Calculations on a free-standing 2D crystal of Ge4S3Se with r2SCAN+rVV10 yield an electron affinity (EA) of 3.40 eV.
With PBE+D3(BJ), we obtain for CrI2 (space group P21) (-1% uniaxial strain along [100]) a largest single-site spin moment (m_max) of 3.381 μB, an E(ε) − E(0) of 0.633 meV atom⁻¹ and a σ_uniaxial (tensile > 0) of -0.581 GPa. In experiments on unstrained CrI2 (Cmc21), the ordered moment is 2.95 μB (for Cr, 8 K, time-of-flight neutron powder diffraction).
Calculations on NbZrCN (space group R3m) (under an applied pressure of 2.5 GPa) with MACE-MPA-0 (machine-learned potential) yield a cell volume per atom of 11.7 A^3/atom.
With PET-OMAD-S (machine-learned potential), we obtain for CuCdS2 (space group C2/m) a cell volume per atom of 18.6 A^3/atom.
With GGA-PBEsol, we obtain for CdZnSn2O6 (space group R3) (on the lattice of CdZnGe2O6) a hole conductivity effective mass (directional harmonic mean) of 1.609 mₑ.
With rev-vdW-DF2, we obtain for PbGe2C (space group P3m1) (at 1 GPa) a DOS near E_F (about ±0.2 eV) of 0.499 states/eV per atom.
Calculations on BaSc2SnO6 (space group R32) with GGA-PBE yield a cell volume per atom of 13.9 A^3/atom.
With SevenNet-0 (machine-learned potential), we obtain for Sc2InAlO6 (space group R3) a modulus of rigidity (Hill average) of 73.03 GPa, an E_VRH of 192.1 GPa, a single-crystal elastic constant C11 of 295.8 GPa, a single-crystal elastic constant C12 of 148.5 GPa, a single-crystal elastic constant C13 of 111.1 GPa and a single-crystal elastic constant C33 of 240.9 GPa.
Calculations on MoCo (space group P-6m2) (using the MoRu cell parameters) with GGA-PBEsol yield a magnetic moment of 0.34 μB/atom.
With GGA-PBEsol, we obtain for CoPd3 (space group P4/mmm) (using the CoNi3 cell parameters) (remark: doubtful) a magnetic moment of 0.30 μB/atom. Experiment gives unstrained CoPd3 (phase not stated) a saturation moment per atom of 0.85 μB (extrapolated to 0 K and infinite field, magnetic induction).
With HSE, we obtain for wurtzite InP (space group P63mc) a computed E_g (direct) of 1.078 eV. Experimentally, InP (P63mc) has a band gap of 1.42 eV (nanostructure, 300 K, photoluminescence).
With GGA-PBEsol, we obtain for TlAlPAs (space group Pmn21) a density of 5.680 g/cm3, a mean distance to the closest neighbouring atom of 2.469 Å, a unit-cell parameter a of 4.095 Å, a b lattice parameter of 7.173 Å, a cell length c of 6.714 Å and a mean distance between the thallium site and the 4 closest atoms of 2.631 Å.
With MS2, we obtain for a free-standing 2D crystal of Bi2SeTe2 (remark: doubtful) a valence band maximum below the vacuum level of 5.45 eV.
With rev-vdW-DF2, we obtain for Fe2SSe (space group P4/nmm) (remark: doubtful) a formation enthalpy of -0.45 eV atom⁻¹.
With GGA-PBE, we obtain for CsRbZrCl6 (space group F-43m) (-0.8% uniaxial strain parallel to [110]) (remark: doubtful) an average electron effective mass of 2.42 mₑ.
With GGA-PBEsol, we obtain for CrMoN2 (space group P-3m1) a density of 8.246 g/cm3, a mean distance to the closest neighbouring atom of 2.053 Å, a unit-cell parameter a of 2.765 Å, a cell length c of 5.353 Å and a mean distance between the chromium site and the 6 closest atoms of 2.022 Å.
Calculations on Mg4VN4 (space group P-43m) (under biaxial strain of +1.2% in the (001) plane) with GGA-PBE yield a magnetic moment of 0.11 μB/atom.
With PET-MAD-S 1.6 (machine-learned potential), we obtain for B2 YZn (space group Pm-3m) (remark: without LO-TO splitting) a highest-frequency Γ mode without LO–TO splitting of 142 cm-1.
Calculations on Sr2CaWO6 (space group Fm-3m) with GGA-PBE yield a computed E_g (direct) of 2.847 eV. In experiments on Sr2CaWO6 (double perovskite, P21/c), the band gap is 3.51 eV (powder, optical gap quoted from earlier work).
Calculations on Ag2SnCl6 (space group Fm-3m) (on the lattice of K2SnCl6) with GGA-PBEsol yield an average electron effective mass of 0.38 mₑ.
Calculations on Bi2ScFeO6 (space group Cm) with revTPSS yield a magnetic moment of 0.50 μB/atom.
With r²SCAN, we obtain for Mg4SnSiO8 (space group P3m1) a hole conductivity effective mass (directional harmonic mean) of 3.610 mₑ.
Calculations on Al4Te2SeS (space group P3m1) (under an applied pressure of 2 GPa) with PBE+D3(BJ) yield a relative change in volume ΔV/V_0 of -5.663 %.
Calculations on Li3Mg5 (space group P3m1) with PET-OMat-S (machine-learned potential) yield a single-crystal elastic constant C44 of 12.70 GPa.
With GW (G0W0@PBE), we obtain for wurtzite AlSb (space group P63mc) a computed E_g (direct) of 1.701 eV. In experiments on AlSb (zincblende, F-43m), the smallest direct gap is 2.39 eV (0 K).
With PET-OMat-S (machine-learned potential), we obtain for SnSi3C4 (space group Amm2) (+4.5% uniaxial strain parallel to [001]) a cell volume per atom of 12.2 A^3/atom.
Calculations on A15 Nb3Sn (space group Pm-3n) with r²SCAN yield a density of 8.848 g/cm3, a mean distance to the closest neighbouring atom of 2.730 Å, a unit-cell parameter a of 5.304 Å and a mean distance between the tin site and the 12 closest atoms of 2.965 Å. In the lab, it shows a density of 8.92 g/cm³ (Cr3Si type, from X-ray cell, X-ray density) and a = 5.29 Å (X-ray diffraction).
Calculations on paraelectric LiNbO3 (space group R-3c) with r²SCAN yield a cell volume per atom of 10.6 A^3/atom. As measured, it has a volume of 10.29 Å³/atom (diffraction).
Calculations on K2SeOF4 (space group Cmcm) with optB88-vdW yield a computed bandgap energy of 5.18 eV.
Calculations on L12 LaPd3 (space group Pm-3m) with MACE-MPA-0 (machine-learned potential) yield a cell volume per atom of 19.2 A^3/atom. As measured, it has a volume of 18.98 Å³/atom (diffraction).
With EAM (force field), we obtain for TiNi2Ag (space group Fm-3m) (remark: without LO-TO splitting) a highest-frequency Γ mode without LO–TO splitting of 248 cm-1.
Calculations on Na3Cr3GeO8 (space group P2/m) (-1% uniaxial strain parallel to [010]) with PET-OMat-S (machine-learned potential) yield a cell volume per atom of 11.3 A^3/atom.